C5H5Cl2N3 (Iba2): calculated and measured properties

Volume. Calculations give 10.75 Å³/atom with r2SCAN+rVV10. Experiment gives 11.09 Å³/atom (103 K, diffraction).